Relaxed structures from a DFT study of Ce on Ge's site in GeO2 (P3121)

They can include metastable forms and reference structures, such as a clean host or a free molecule. Learned potentials proposed many of the starting structures, and made any amorphous part.

A periodic cell (CeGe53O108, charge -1, atomic moments summing to 0.9 μB), relaxed in r2SCAN:
162
Lattice="7.4813 -4.3193 -11.3487 0 8.6387 -11.3487 7.4813 4.3193 11.3487" pbc="T T T"
O 5.873 4.784 -19.47
O 8.04 2.416 -17.358
Ge 6.33 2.368 -16.972
O 5.717 3.96 -16.554
O 8.683 5.662 -15.67
O 3.723 5.685 -15.622
Ge 7.149 0.004 -15.128
Ge 4.749 4.348 -15.123
Ge 9.706 4.33 -15.128
O 6.238 7.279 -14.691
O 8.628 3.043 -14.614
O 11.201 7.284 -14.638
O 5.825 4.672 -13.763
O 8.166 0.417 -13.747
O 10.746 4.679 -13.739
Ge 6.465 6.24 -13.278
Ge 8.786 1.98 -13.214
Ge 11.413 6.228 -13.238
O 3.14 5.982 -12.778
O 8.149 6.037 -12.796
O 5.524 1.71 -12.72
O 7.972 2.777 -11.864
O 5.676 6.932 -11.87
O 10.621 6.924 -11.819
Ge 8.713 -1.602 -11.467
Ge 8.929 6.724 -11.365
Ge 3.968 6.821 -11.432
Ge 11.319 2.314 -11.323
Ge 6.316 2.484 -11.339
O 3.311 8.367 -11.07
O 8.09 0.008 -11.028
O 5.632 4.048 -10.918
O 8.307 8.293 -10.868
O 10.728 3.904 -10.844
O 13.355 8.178 -10.792
O 8.277 -2.493 -10.052
O 13.534 5.447 -9.983
O 8.72 5.678 -9.959
O 3.713 5.816 -9.972
O 11.098 1.235 -9.939
O 6.121 1.504 -9.884
Ge 7.162 0.123 -9.511
Ge 9.723 4.321 -9.46
Ge 4.663 4.421 -9.486
Ce 1.843 8.632 -9.466
Ge 7.294 8.642 -9.458
Ge 12.296 8.64 -9.456
O 8.649 3.026 -8.958
O 3.616 3.094 -8.974
O 6.249 7.312 -8.987
O 6.055 -1.124 -8.932
O 0.793 6.805 -8.865
O 11.22 7.353 -8.93
O 8.214 0.395 -8.11
O 5.719 4.703 -8.095
O 10.729 4.698 -8.058
O 8.307 8.99 -8.049
O 3.308 8.917 -7.863
Ge 6.411 -2.251 -7.619
Ge 8.834 1.95 -7.57
Ge 3.831 2.013 -7.591
Ge 6.345 6.261 -7.573
Ge 11.359 6.258 -7.556
Ge 1.229 5.925 -7.443
O 8.094 -2.545 -7.145
O 5.492 1.748 -7.075
O 10.501 1.701 -7.071
O 2.96 5.868 -7.057
O 13.028 6.018 -7.059
O 8.006 6.003 -7.044
O 5.608 -1.668 -6.154
O 8.007 2.646 -6.172
O 13.004 2.617 -6.19
O 2.964 2.657 -6.194
O 5.465 6.934 -6.203
O 10.518 6.945 -6.162
O 10.619 -1.661 -6.137
Ge 3.929 -1.901 -5.678
Ge 8.935 -1.907 -5.708
Ge 1.303 2.352 -5.698
Ge 6.334 2.41 -5.675
Ge 11.342 2.373 -5.672
Ge 3.79 6.679 -5.721
Ge 8.846 6.71 -5.665
O 3.257 -0.353 -5.182
O 8.279 -0.342 -5.219
O 0.681 3.914 -5.164
O 10.722 3.945 -5.18
O 5.688 3.966 -5.181
O 3.212 8.247 -5.178
O 8.217 8.275 -5.169
O 1.149 1.29 -4.296
O 6.187 1.324 -4.29
O 11.167 1.294 -4.284
O 3.649 5.671 -4.268
O 8.678 5.661 -4.254
O 13.548 5.639 -4.228
O 6.236 10.008 -4.223
Ge 2.226 -0.001 -3.788
Ge 7.246 -0.002 -3.826
Ge 12.231 -0.019 -3.79
Ge 4.666 4.325 -3.783
Ge 9.717 4.324 -3.781
Ge 7.245 8.651 -3.739
O 3.647 2.982 -3.296
O 8.677 2.988 -3.305
O 13.549 3.008 -3.331
O 6.184 7.328 -3.271
O 11.166 7.356 -3.276
O 8.683 11.629 -3.238
O 3.226 0.399 -2.399
O 8.22 0.37 -2.397
O 13.204 0.364 -2.362
O 5.695 4.682 -2.389
O 10.727 4.702 -2.384
O 8.281 8.991 -2.348
Ge 8.847 1.935 -1.897
Ge 13.815 1.956 -1.94
Ge 6.338 6.238 -1.89
Ge 11.344 6.274 -1.891
Ge 8.937 10.554 -1.857
Ge 3.791 1.968 -1.846
O 0.562 1.908 -1.555
O 5.468 1.715 -1.363
O 10.519 1.7 -1.401
O 2.967 5.996 -1.371
O 8.011 6.003 -1.395
O 5.611 10.313 -1.413
O 8.007 2.64 -0.516
O 13.029 2.621 -0.503
O 2.961 2.777 -0.509
O 5.499 6.895 -0.486
O 10.503 6.942 -0.489
O 8.097 11.188 -0.415
Ge 6.345 2.385 0.01
Ge 11.36 2.383 -0.006
Ge 8.835 6.695 0.007
Ge 6.411 10.893 0.054
O 5.719 3.944 0.528
O 10.728 3.943 0.494
O 8.215 8.249 0.547
O 6.247 1.332 1.421
O 11.219 1.287 1.367
O 8.648 5.616 1.393
Ge 4.664 4.227 1.921
Ge 9.721 4.32 1.896
Ge 7.162 8.522 1.948
O 6.119 7.144 2.322
O 3.708 2.837 2.406
O 8.715 2.967 2.397
O 10.726 4.743 3.274
O 5.637 4.599 3.351
O 8.09 8.633 3.466
Ge 8.925 1.92 3.802
Ge 6.315 6.164 3.778
Ge 3.961 1.823 3.86
O 5.668 1.711 4.303
O 10.617 1.719 4.255
O 7.97 5.87 4.304
O 8.143 2.605 5.232
Ge 6.457 2.405 5.709
O 5.82 3.974 6.195

A periodic cell (CeGe23O48, charge +1, atomic moments summing to 0.9 μB), relaxed in r2SCAN with forces of up to 0.19 eV/Å left:
72
Lattice="-4.9875 -8.6387 0 -9.9751 0 0 0 0 -11.3487" pbc="T T T"
Ge -10.992 -2.082 -11.262
O -6.576 -0.377 -11.165
O -4.307 -4.623 -10.869
O -9.179 -4.75 -10.747
O -1.535 -0.481 -10.749
O -13.736 -7.358 -10.116
O -8.732 -7.418 -10.011
O -11.358 -3.225 -9.963
O -6.255 -2.821 -10.033
Ge -5.333 -4.253 -9.476
Ce -7.913 -0.554 -9.546
Ge -2.677 -0.056 -9.463
Ge -10.309 -4.536 -9.41
O -11.338 -5.898 -8.993
O -6.381 -5.582 -8.994
O -3.736 -1.386 -9.017
O -9.302 -1.84 -8.725
O -11.699 -8.425 -7.99
O -6.734 -8.231 -8.039
O -4.361 -3.927 -8.045
O -9.423 -4.337 -7.863
Ge -6.17 -6.632 -7.572
Ge -3.676 -2.38 -7.564
Ge -11.114 -6.838 -7.502
Ge -8.879 -2.782 -7.248
O -4.485 -6.883 -7.116
O -7.122 -2.659 -7.08
O -9.441 -7.033 -6.991
O -2.035 -2.628 -6.976
O -4.583 -1.627 -6.253
O -11.948 -6.065 -6.155
O -6.991 -5.923 -6.178
O -9.544 -1.855 -5.92
Ge -8.655 -6.184 -5.66
Ge -3.661 -6.233 -5.691
Ge -6.229 -1.923 -5.719
Ge -1.293 -1.91 -5.543
O -9.276 -4.59 -5.185
O -4.254 -4.641 -5.234
O -6.896 -0.373 -5.218
O -1.812 -0.278 -5.18
O -13.863 -7.288 -4.285
O -6.311 -2.951 -4.291
O -8.813 -7.176 -4.205
O -11.428 -2.98 -4.143
Ge -12.8 -8.591 -3.763
Ge -7.772 -8.512 -3.755
Ge -5.229 -4.254 -3.812
Ge -10.26 -4.247 -3.737
O -11.269 -5.608 -3.29
O -6.294 -5.557 -3.3
O -3.727 -1.298 -3.327
O -8.836 -1.241 -3.124
O -4.134 -3.929 -2.454
O -11.69 -8.224 -2.437
O -6.738 -8.199 -2.364
O -9.196 -3.927 -2.362
Ge -3.368 -2.412 -2.012
Ge -11.081 -6.662 -1.892
Ge -6.079 -6.629 -1.921
Ge -8.509 -2.398 -1.838
O -4.391 -6.844 -1.481
O -6.798 -2.704 -1.513
O -9.412 -6.923 -1.402
O -1.711 -2.626 -1.446
O -4.17 -1.763 -0.557
O -6.887 -5.994 -0.481
O -11.905 -5.924 -0.506
O -9.243 -1.85 -0.282
Ge -5.861 -1.963 -0.215
Ge -3.616 -6.154 -0.054
Ge -8.552 -6.285 0.001

A periodic cell (CeGe23O48, charge +2), relaxed in HSE06 with forces of up to 0.24 eV/Å left:
72
Lattice="-4.9875 -8.6387 0 -9.9751 0 0 0 0 -11.3487" pbc="T T T"
Ge -11.161 -2.111 -11.328
O -4.39 -4.381 -11.007
Ge -6.027 -1.669 -11.017
O -9.054 -4.682 -10.768
O -1.486 -0.516 -10.629
O -6.704 -0.072 -10.191
O -13.827 -6.808 -10.114
O -8.689 -7.369 -10.047
O -11.279 -3.197 -9.979
O -6.163 -2.763 -9.7
Ge -10.179 -4.444 -9.459
Ge -5.194 -4.193 -9.458
Ce -9.15 -0.007 -9.498
Ge -2.705 0 -9.463
O -11.142 -5.878 -9.227
O -6.289 -5.441 -8.937
O -3.7 -1.266 -8.872
O -8.874 -1.802 -8.763
O -11.699 -8.57 -8.747
O -6.457 -8.125 -8.315
O -4.067 -3.95 -8.152
Ge -11.023 -6.976 -7.912
O -9.374 -4.253 -7.912
Ge -6.169 -6.537 -7.594
Ge -3.564 -2.405 -7.536
Ge -8.67 -2.782 -7.301
O -9.457 -7.152 -7.163
O -4.518 -6.938 -7.17
O -1.927 -2.579 -7.001
O -7 -2.89 -6.886
O -11.952 -6.454 -6.535
O -7.084 -6.095 -6.226
O -4.507 -1.786 -6.224
O -9.446 -1.833 -6.067
Ge -13.53 -6.367 -5.805
Ge -8.749 -6.339 -5.746
Ge -6.109 -2.067 -5.623
Ge -1.14 -1.947 -5.575
O -4.098 -4.809 -5.214
O -9.231 -4.737 -5.219
O -6.74 -0.519 -5.163
O -1.813 -0.408 -5.151
O -13.682 -7.383 -4.41
O -8.845 -7.35 -4.335
O -6.134 -3.067 -4.214
O -11.196 -2.977 -4.185
Ge -12.656 -8.636 -3.781
Ge -7.807 -8.633 -3.783
Ge -5.092 -4.394 -3.815
Ge -10.085 -4.244 -3.76
O -6.181 -5.676 -3.38
O -11.112 -5.581 -3.36
O -3.851 -1.286 -3.237
O -8.705 -1.24 -3.147
O -6.805 -8.226 -2.41
O -11.726 -8.121 -2.397
O -4.242 -3.901 -2.356
O -9.089 -3.823 -2.363
Ge -6.118 -6.695 -1.982
Ge -11.093 -6.571 -1.945
Ge -8.542 -2.27 -1.765
Ge -3.752 -2.302 -1.832
O -4.46 -6.838 -1.452
O -2.087 -2.558 -1.354
O -9.491 -6.851 -1.343
O -6.961 -2.185 -1.043
O -11.986 -5.739 -0.688
O -6.915 -6.049 -0.568
O -9.501 -1.709 -0.386
O -4.459 -1.495 -0.411
Ge -3.673 -5.854 -0.248
Ge -8.55 -6.228 -0.032

A periodic cell (CeGe23O48, charge +1, net moment 1 μB), relaxed in HSE06 with forces of up to 0.15 eV/Å left:
72
Lattice="-4.9875 -8.6387 0 -9.9751 0 0 0 0 -11.3487" pbc="T T T"
Ge -11.045 -2.146 -11.28
O -4.343 -4.36 -11.02
O -6.905 -0.32 -10.876
O -9.166 -4.782 -10.764
O -1.41 -0.541 -10.665
O -3.983 -6.847 -10.16
O -8.588 -7.394 -10.033
O -11.27 -3.241 -9.946
O -6.207 -2.745 -9.921
Ge -5.217 -4.122 -9.519
Ge -2.561 -0.002 -9.472
Ge -10.215 -4.519 -9.397
Ce -13.754 -8.499 -9.053
O -11.205 -5.881 -8.995
O -6.294 -5.375 -8.956
O -3.601 -1.232 -8.876
O -8.94 -1.861 -8.828
O -6.365 -8.076 -8.281
O -4.173 -3.854 -8.156
O -11.967 -8.292 -7.991
O -9.292 -4.316 -7.911
Ge -11.112 -6.859 -7.55
Ge -6.109 -6.461 -7.617
Ge -3.58 -2.346 -7.537
Ge -8.65 -2.792 -7.38
O -4.443 -6.795 -7.136
O -9.469 -7.114 -7.017
O -1.965 -2.627 -6.98
O -6.975 -2.816 -6.941
O -11.9 -6.043 -6.206
O -7.013 -6.034 -6.228
O -4.519 -1.682 -6.238
O -9.436 -1.89 -6.105
Ge -8.653 -6.318 -5.7
Ge -13.535 -6.239 -5.688
Ge -6.133 -1.964 -5.665
Ge -11.095 -2.002 -5.594
O -9.227 -4.755 -5.192
O -4.208 -4.711 -5.183
O -1.703 -0.423 -5.171
O -6.773 -0.436 -5.14
O -13.77 -7.364 -4.382
O -8.706 -7.328 -4.286
O -11.248 -3.049 -4.218
O -6.186 -2.954 -4.24
Ge -7.682 -8.638 -3.798
Ge -10.189 -4.359 -3.792
Ge -5.188 -4.293 -3.796
Ge -7.762 -0.002 -3.771
O -6.27 -5.581 -3.367
O -11.19 -5.696 -3.337
O -3.689 -1.327 -3.299
O -8.797 -1.289 -3.22
O -11.823 -8.192 -2.354
O -6.704 -8.207 -2.422
O -9.177 -3.958 -2.428
O -4.208 -3.891 -2.405
Ge -6.123 -6.633 -1.994
Ge -11.132 -6.66 -1.893
Ge -8.596 -2.409 -1.904
Ge -3.61 -2.337 -1.889
O -4.45 -6.718 -1.541
O -6.933 -2.55 -1.408
O -9.52 -6.959 -1.326
O -1.992 -2.611 -1.318
O -6.962 -6.005 -0.604
O -11.979 -5.816 -0.62
O -4.476 -1.555 -0.579
O -9.406 -1.875 -0.454
Ge -3.688 -5.882 -0.222
Ge -6.101 -1.86 -0.058
Ge -8.573 -6.287 -0.032

A periodic cell (CeGe23O48), relaxed in HSE06:
72
Lattice="-4.9875 -8.6387 0 -9.9751 0 0 0 0 -11.3487" pbc="T T T"
Ge -11.05 -2.088 -11.286
O -6.675 -0.323 -11.073
O -4.363 -4.455 -10.988
O -9.203 -4.777 -10.758
O -1.596 -0.514 -10.768
O -4.072 -7.016 -10.136
O -8.656 -7.377 -10.006
O -11.3 -3.21 -9.971
O -6.229 -2.774 -9.99
Ge -7.608 -8.638 -9.461
Ge -5.272 -4.152 -9.519
Ce -7.979 -0.011 -9.467
Ge -10.257 -4.483 -9.398
O -11.219 -5.857 -8.931
O -6.315 -5.425 -8.946
O -3.664 -1.264 -8.916
O -9.073 -1.625 -8.772
O -6.586 -8.121 -8.153
O -4.218 -3.86 -8.16
O -11.671 -8.315 -7.859
O -9.345 -4.186 -7.929
Ge -6.065 -6.548 -7.632
Ge -3.613 -2.348 -7.563
Ge -11.011 -6.784 -7.444
Ge -8.736 -2.639 -7.418
O -4.396 -6.813 -7.168
O -9.352 -6.954 -6.977
O -7.038 -2.718 -7.021
O -1.998 -2.619 -6.99
O -6.883 -5.998 -6.193
O -4.538 -1.698 -6.244
O -11.888 -6.02 -6.137
O -9.461 -1.914 -6.01
Ge -13.556 -6.255 -5.715
Ge -6.168 -1.963 -5.707
Ge -8.514 -6.234 -5.636
Ge -1.164 -2.007 -5.589
O -4.217 -4.725 -5.196
O -1.716 -0.423 -5.158
O -9.163 -4.711 -5.107
O -6.791 -0.448 -5.14
O -13.797 -7.371 -4.396
O -8.67 -7.296 -4.264
O -6.219 -2.991 -4.305
O -11.299 -3.076 -4.228
Ge -7.686 -8.636 -3.787
Ge -5.204 -4.305 -3.822
Ge -7.785 0.001 -3.785
Ge -10.193 -4.331 -3.747
O -11.205 -5.648 -3.266
O -6.304 -5.563 -3.34
O -3.675 -1.345 -3.313
O -8.807 -1.268 -3.173
O -4.173 -3.926 -2.463
O -11.779 -8.188 -2.432
O -6.708 -8.212 -2.412
O -9.206 -3.911 -2.374
Ge -6.149 -6.63 -1.977
Ge -11.156 -6.674 -1.863
Ge -8.565 -2.384 -1.854
Ge -3.517 -2.405 -1.939
O -4.474 -6.733 -1.548
O -6.897 -2.624 -1.433
O -1.888 -2.642 -1.377
O -9.526 -6.939 -1.327
O -6.986 -6.019 -0.578
O -4.357 -1.685 -0.599
O -12.026 -5.918 -0.55
O -9.378 -1.825 -0.398
Ge -3.746 -6.002 -0.144
Ge -6.016 -1.855 -0.133
Ge -8.603 -6.29 -0.007

A periodic cell (CeGe23O48, charge -1, net moment 1 μB), relaxed in HSE06 with forces of up to 0.10 eV/Å left:
72
Lattice="-4.9875 -8.6387 0 -9.9751 0 0 0 0 -11.3487" pbc="T T T"
Ge -8.622 -6.284 -11.341
Ge -11.087 -2.134 -11.256
O -4.388 -4.35 -11.057
O -6.705 -0.215 -11.094
O -1.634 -0.549 -10.767
O -9.24 -4.784 -10.733
O -4.253 -6.838 -10.108
O -8.62 -7.349 -9.974
O -11.361 -3.272 -9.959
O -6.239 -2.72 -9.985
Ge -5.277 -4.104 -9.565
Ge -7.578 -8.617 -9.437
Ce -13.039 -8.539 -9.354
Ge -10.283 -4.51 -9.353
O -11.206 -5.913 -8.886
O -6.348 -5.33 -8.916
O -3.645 -1.215 -8.86
O -9.164 -1.73 -8.837
O -6.519 -8.076 -8.167
O -4.208 -3.838 -8.203
O -9.375 -4.236 -7.88
O -11.56 -8.391 -7.698
Ge -6.015 -6.489 -7.658
Ge -3.614 -2.349 -7.552
Ge -8.757 -2.648 -7.476
Ge -10.949 -6.846 -7.395
O -4.345 -6.773 -7.186
O -9.266 -6.936 -6.962
O -7.06 -2.732 -7.033
O -2.002 -2.638 -6.977
O -6.807 -6 -6.174
O -4.538 -1.75 -6.21
O -11.831 -6.008 -6.107
O -9.449 -1.935 -6.024
Ge -13.503 -6.251 -5.716
Ge -6.195 -1.968 -5.731
Ge -8.438 -6.234 -5.615
Ge -11.115 -2.042 -5.587
O -4.186 -4.733 -5.182
O -9.115 -4.732 -5.063
O -6.766 -0.471 -5.079
O -1.706 -0.464 -5.139
O -13.794 -7.388 -4.423
O -8.623 -7.307 -4.253
O -6.25 -3.025 -4.34
O -11.275 -3.116 -4.229
Ge -5.219 -4.316 -3.841
Ge -7.803 -0.016 -3.771
Ge -2.686 -0.031 -3.77
Ge -10.181 -4.374 -3.729
O -6.319 -5.583 -3.365
O -3.677 -1.363 -3.301
O -11.198 -5.683 -3.243
O -8.835 -1.283 -3.171
O -4.222 -3.918 -2.466
O -11.819 -8.19 -2.414
O -6.7 -8.225 -2.396
O -9.207 -3.933 -2.355
Ge -6.161 -6.629 -1.982
Ge -3.58 -2.406 -1.899
Ge -11.2 -6.689 -1.812
Ge -8.588 -2.391 -1.839
O -4.485 -6.684 -1.572
O -6.924 -2.59 -1.406
O -9.56 -6.945 -1.296
O -1.954 -2.671 -1.342
O -7.02 -6.005 -0.602
O -4.413 -1.622 -0.606
O -12.074 -5.881 -0.542
O -9.444 -1.854 -0.417
Ge -3.804 -5.952 -0.129
Ge -6.082 -1.742 -0.103

A periodic cell (CeGe23O48, charge +1, net moment 1 μB), relaxed in HSE06 with forces of up to 0.21 eV/Å left:
72
Lattice="-4.9875 -8.6387 0 -9.9751 0 0 0 0 -11.3487" pbc="T T T"
Ge -11.087 -2.152 -11.307
O -4.317 -4.344 -11.008
O -6.909 -0.354 -10.931
O -9.125 -4.768 -10.757
O -1.38 -0.541 -10.642
O -8.625 -7.424 -10.06
O -13.891 -6.788 -10.069
O -11.261 -3.243 -9.971
O -6.207 -2.778 -9.917
Ce -8.718 -0.151 -9.909
Ge -5.227 -4.149 -9.51
Ge -2.587 -0.007 -9.457
Ge -10.184 -4.495 -9.406
O -11.18 -5.867 -9.014
O -6.282 -5.428 -8.969
O -3.609 -1.287 -8.93
O -9.003 -1.706 -8.685
O -6.482 -8.112 -8.216
O -11.864 -8.321 -8.11
O -4.172 -3.882 -8.145
O -9.308 -4.244 -7.909
Ge -6.087 -6.517 -7.623
Ge -3.58 -2.364 -7.558
Ge -11.088 -6.779 -7.546
Ge -8.679 -2.727 -7.319
O -4.45 -6.81 -7.106
O -9.466 -7.064 -7.004
O -1.958 -2.604 -6.99
O -6.991 -2.806 -6.944
O -4.516 -1.687 -6.257
O -11.936 -6.104 -6.199
O -6.991 -6.014 -6.237
O -9.439 -1.931 -5.973
Ge -8.615 -6.284 -5.683
Ge -3.617 -6.25 -5.681
Ge -6.123 -1.981 -5.673
Ge -1.153 -1.985 -5.576
O -9.213 -4.729 -5.172
O -4.19 -4.698 -5.155
O -6.806 -0.445 -5.209
O -1.723 -0.405 -5.152
O -13.767 -7.352 -4.345
O -8.706 -7.303 -4.277
O -11.3 -3.05 -4.213
O -6.179 -2.949 -4.232
Ge -12.721 -8.629 -3.794
Ge -7.695 -8.618 -3.779
Ge -10.193 -4.317 -3.782
Ge -5.179 -4.288 -3.777
O -11.184 -5.66 -3.332
O -6.242 -5.584 -3.325
O -3.713 -1.307 -3.296
O -8.755 -1.257 -3.169
O -11.726 -8.189 -2.433
O -6.701 -8.207 -2.404
O -9.203 -3.904 -2.4
O -4.196 -3.894 -2.39
Ge -6.094 -6.644 -1.96
Ge -11.104 -6.653 -1.911
Ge -8.53 -2.394 -1.877
Ge -3.63 -2.325 -1.892
O -9.48 -6.911 -1.356
O -4.436 -6.78 -1.444
O -6.9 -2.615 -1.352
O -1.987 -2.588 -1.361
O -6.927 -6.035 -0.559
O -11.952 -5.818 -0.627
O -4.448 -1.551 -0.563
O -9.409 -1.83 -0.424
Ge -3.649 -5.86 -0.176
Ge -8.556 -6.286 -0.028
Ge -6.084 -1.807 -0.018

A periodic cell (CeGe23O48, charge -2), relaxed in HSE06:
72
Lattice="-4.9875 -8.6387 0 -9.9751 0 0 0 0 -11.3487" pbc="T T T"
Ge -8.618 -6.278 -11.342
Ge -11.077 -2.099 -11.268
O -6.696 -0.256 -11.081
O -4.38 -4.398 -11.02
O -1.661 -0.52 -10.792
O -9.24 -4.768 -10.749
O -4.196 -6.937 -10.12
O -8.658 -7.352 -9.976
O -6.258 -2.739 -9.974
O -11.347 -3.216 -9.945
Ge -5.293 -4.128 -9.54
Ge -7.609 -8.623 -9.44
Ce -12.967 -8.55 -9.381
Ge -10.294 -4.493 -9.375
O -11.229 -5.895 -8.901
O -6.345 -5.389 -8.934
O -3.689 -1.224 -8.867
O -9.127 -1.621 -8.8
O -4.213 -3.857 -8.186
O -6.56 -8.117 -8.142
O -9.36 -4.189 -7.917
O -11.595 -8.35 -7.728
Ge -6.01 -6.535 -7.649
Ge -3.618 -2.355 -7.55
Ge -8.742 -2.614 -7.468
Ge -10.963 -6.803 -7.393
O -4.324 -6.81 -7.195
O -9.277 -6.92 -6.981
O -7.04 -2.704 -7.049
O -1.997 -2.645 -6.982
O -6.802 -6.005 -6.17
O -4.527 -1.73 -6.201
O -11.825 -5.982 -6.09
O -9.447 -1.917 -6.018
Ge -13.511 -6.245 -5.714
Ge -6.186 -1.957 -5.719
Ge -8.443 -6.227 -5.621
Ge -11.121 -2.029 -5.589
O -4.203 -4.72 -5.193
O -9.126 -4.72 -5.077
O -6.768 -0.45 -5.088
O -1.71 -0.446 -5.144
O -13.803 -7.37 -4.402
O -8.659 -7.31 -4.262
O -6.271 -3.018 -4.331
O -11.288 -3.099 -4.222
Ge -5.235 -4.317 -3.84
Ge -7.811 -0.01 -3.769
Ge -2.701 -0.022 -3.774
Ge -10.192 -4.367 -3.733
O -6.332 -5.59 -3.359
O -3.698 -1.357 -3.299
O -11.216 -5.678 -3.244
O -8.839 -1.288 -3.177
O -4.231 -3.925 -2.46
O -11.81 -8.204 -2.408
O -6.705 -8.234 -2.396
O -9.21 -3.939 -2.353
Ge -6.159 -6.638 -1.974
Ge -3.563 -2.414 -1.91
Ge -11.185 -6.695 -1.821
Ge -8.585 -2.395 -1.841
O -4.476 -6.705 -1.565
O -1.931 -2.679 -1.353
O -6.912 -2.615 -1.417
O -9.541 -6.956 -1.307
O -7.003 -6.003 -0.583
O -4.394 -1.65 -0.588
O -12.049 -5.914 -0.515
O -9.415 -1.822 -0.403
Ge -3.784 -5.983 -0.125
Ge -6.062 -1.792 -0.11

A periodic cell (CeGe23O48, charge -2), relaxed in HSE06 with forces of up to 0.12 eV/Å left:
72
Lattice="-4.9875 -8.6387 0 -9.9751 0 0 0 0 -11.3487" pbc="T T T"
Ge -8.62 -6.282 -11.342
Ge -11.072 -2.118 -11.259
O -6.658 -0.232 -11.125
O -4.386 -4.371 -11.039
O -1.65 -0.536 -10.785
O -9.248 -4.779 -10.739
O -4.251 -6.887 -10.121
O -8.645 -7.354 -9.977
O -6.25 -2.729 -9.995
O -11.358 -3.247 -9.95
Ge -5.293 -4.117 -9.556
Ce -12.984 -8.556 -9.381
Ge -7.596 -8.623 -9.44
Ge -10.292 -4.503 -9.357
O -11.223 -5.902 -8.881
O -6.358 -5.36 -8.929
O -3.67 -1.229 -8.872
O -9.179 -1.683 -8.805
O -4.224 -3.848 -8.192
O -6.556 -8.097 -8.144
O -9.364 -4.223 -7.895
O -11.555 -8.375 -7.688
Ge -6.016 -6.511 -7.656
Ge -3.619 -2.353 -7.551
Ge -8.761 -2.633 -7.468
Ge -10.951 -6.827 -7.383
O -4.338 -6.79 -7.191
O -7.054 -2.711 -7.051
O -9.262 -6.917 -6.969
O -2.001 -2.646 -6.979
O -6.799 -5.993 -6.168
O -4.532 -1.737 -6.204
O -11.826 -5.988 -6.094
O -9.447 -1.942 -6.003
Ge -13.508 -6.243 -5.718
Ge -6.195 -1.952 -5.733
Ge -8.436 -6.221 -5.612
Ge -11.122 -2.036 -5.585
O -4.2 -4.718 -5.2
O -9.126 -4.72 -5.062
O -6.775 -0.455 -5.083
O -1.706 -0.449 -5.146
O -13.808 -7.372 -4.413
O -8.649 -7.307 -4.257
O -6.267 -3.016 -4.343
O -11.293 -3.104 -4.218
Ge -5.231 -4.311 -3.847
Ge -7.817 -0.009 -3.771
Ge -2.694 -0.022 -3.773
Ge -10.195 -4.367 -3.721
O -6.332 -5.579 -3.362
O -3.684 -1.361 -3.303
O -11.221 -5.673 -3.229
O -8.842 -1.287 -3.169
O -4.215 -3.927 -2.474
O -11.815 -8.198 -2.417
O -6.702 -8.228 -2.396
O -9.209 -3.937 -2.344
Ge -6.159 -6.628 -1.978
Ge -3.547 -2.42 -1.915
Ge -11.197 -6.697 -1.808
Ge -8.576 -2.395 -1.837
O -4.477 -6.688 -1.577
O -1.916 -2.681 -1.356
O -6.903 -2.613 -1.423
O -9.545 -6.945 -1.31
O -7.008 -5.999 -0.587
O -4.373 -1.657 -0.596
O -12.064 -5.905 -0.513
O -9.415 -1.839 -0.4
Ge -3.803 -5.969 -0.123
Ge -6.049 -1.769 -0.125

A periodic cell (CeGe23O48, charge +2), relaxed in DD-RSH-CAM with forces of up to 0.11 eV/Å left:
72
Lattice="-4.9875 -8.6387 0 -9.9751 0 0 0 0 -11.3487" pbc="T T T"
Ge -11.173 -2.156 -11.312
O -4.383 -4.412 -10.98
Ge -6.052 -1.647 -11.006
O -9.054 -4.742 -10.735
O -1.472 -0.591 -10.578
O -6.726 -0.088 -10.188
O -8.631 -7.401 -10.093
O -13.774 -6.839 -10.119
O -11.216 -3.231 -9.983
O -6.122 -2.748 -9.717
Ce -9.21 -0.026 -9.558
Ge -7.667 -8.637 -9.464
Ge -5.173 -4.156 -9.464
Ge -10.156 -4.476 -9.445
O -11.102 -5.885 -9.207
O -6.229 -5.403 -8.932
O -11.723 -8.554 -8.769
O -3.639 -1.232 -8.823
O -8.824 -1.753 -8.74
O -6.424 -8.051 -8.389
O -4.066 -3.884 -8.181
Ge -11.057 -6.999 -7.928
O -9.364 -4.211 -7.934
Ge -6.171 -6.498 -7.617
Ge -3.568 -2.381 -7.522
Ge -8.668 -2.756 -7.331
O -9.522 -7.134 -7.152
O -4.572 -6.905 -7.13
O -1.97 -2.569 -6.95
O -7.035 -2.869 -6.859
O -12.022 -6.516 -6.594
O -7.15 -6.113 -6.304
O -4.554 -1.786 -6.261
O -9.477 -1.873 -6.101
Ge -13.546 -6.387 -5.805
Ge -8.769 -6.366 -5.767
Ge -6.118 -2.078 -5.628
Ge -11.107 -1.979 -5.566
O -4.064 -4.853 -5.173
O -9.238 -4.802 -5.194
O -6.744 -0.569 -5.12
O -1.796 -0.473 -5.107
O -13.651 -7.413 -4.443
O -8.796 -7.394 -4.395
O -6.073 -3.092 -4.26
O -11.136 -3.011 -4.204
Ge -12.648 -8.636 -3.779
Ge -7.777 -8.634 -3.783
Ge -5.053 -4.386 -3.817
Ge -10.048 -4.259 -3.757
O -6.12 -5.646 -3.357
O -11.057 -5.559 -3.309
O -3.805 -1.245 -3.18
O -8.678 -1.208 -3.11
O -6.791 -8.163 -2.45
O -11.735 -8.073 -2.43
O -9.064 -3.779 -2.397
O -4.247 -3.845 -2.378
Ge -6.113 -6.665 -1.986
Ge -11.109 -6.56 -1.933
Ge -8.561 -2.251 -1.764
Ge -3.771 -2.282 -1.818
O -4.5 -6.802 -1.398
O -9.545 -6.849 -1.299
O -2.15 -2.55 -1.29
O -7.036 -2.126 -0.98
O -12.027 -5.759 -0.709
O -6.963 -6.056 -0.616
O -9.558 -1.73 -0.42
O -4.518 -1.516 -0.43
Ge -3.675 -5.87 -0.207
Ge -8.558 -6.248 -0.042
